| Crystal | Space group | Case | Method | Remark | Result | expt. |
|---|---|---|---|---|---|---|
| monoclinic ordered GaP0.8As0.2 | Cm, No. 8 | - | DFT-PBEsol | - | hole mass (harmonic mean over directions) 0.210 m_e | - |
| TlCu2Br3 | Cmcm | - | DFT-r2SCAN | - | hole mass (harmonic mean over directions) 1.341 m_e | - |
| rutile TiO2 | P42/mnm, No. 136 | -2% biaxial strain parallel to (001) | DFT-PBEsol | - | hole mass (harmonic mean over directions) 1.917 m_e; energy relative to the unstrained cell 10.63 meV/atom; mean in-plane stress, positive in tension -7.889 GPa | unstrained TiO2 (anatase, I41/amd): hole mass = 0.8 m_e (298 K) |
| rhombohedral ordered ScAl0.5Ga0.5O3 | R-3, No. 148 | at 15 gigapascals | rev-vdW-DF2 | - | hole mass (harmonic mean over directions) 1.090 m_e | - |
| SnSi5C6 | Cm | - | GFN1-xTB (tight binding) | - | hole mass (harmonic mean over directions) 1.301 m_e; shear modulus (Hill average) 119.3 GPa; Young's modulus (Hill average) 297.2 GPa; Poisson's ratio (Hill average) 0.246; Vickers hardness (empirical estimate) 18.01 GPa | - |
| triclinic ordered Sn0.25Si0.5Ge0.25O2 | P-1, No. 2 | - | LDA+U | - | hole mass (harmonic mean over directions) 1.345 m_e | - |
| orthorhombic ordered Sn0.625Ge0.375O | Imm2, No. 44 | - | DFT-r2SCAN | - | hole mass (harmonic mean over directions) 1.652 m_e | - |
| tetragonal Ba2Cd2BiAsF2 | P4mm, No. 99 | +1% biaxial strain parallel to (001), zero out-of-plane strain | DFT-PBE | - | hole mass (harmonic mean over directions) 0.244 m_e; energy relative to the unstrained cell 1.605 meV/atom; mean in-plane stress, positive in tension 0.974 GPa | - |
| orthorhombic ordered Ge0.25Si0.75O2 | Cmmm, No. 65 | +1.6% biaxial strain parallel to (001), zero out-of-plane strain | DFT-PBE | - | hole mass (harmonic mean over directions) 1.335 m_e | - |
| monoclinic CaCH2O3Cl | C2/m, No. 12 | - | DFT-r2SCAN | doubtful | hole mass (harmonic mean over directions) 3.078 m_e | - |
| orthorhombic ordered Mg0.75Zn0.25Se | Cmmm, No. 65 | - | PBE+D3 | doubtful | hole mass (harmonic mean over directions) 0.580 m_e | - |
| TlBiI4 | Cmmm | - | revPBE | - | hole mass (harmonic mean over directions) 0.423 m_e | - |
| rhombohedral ordered ZnIn0.5Al1.5O4 | R-3m, No. 166 | at 4 gigapascals | DFT-PBEsol | - | hole mass (harmonic mean over directions) 1.763 m_e | - |
| Al2AsSb | Cm | Cm order with 61% unlike pairs | DFT-r2SCAN | - | hole mass (harmonic mean over directions) 0.222 m_e | - |
| wurtzite ZnS | - | - | WC | - | hole mass (harmonic mean over directions) 0.419 m_e | hole mass = 1.4 m_e (along c, top) |
| H2S | P42nm | - | r²SCAN+D3(BJ) | doubtful | hole mass (harmonic mean over directions) 1.324 m_e | - |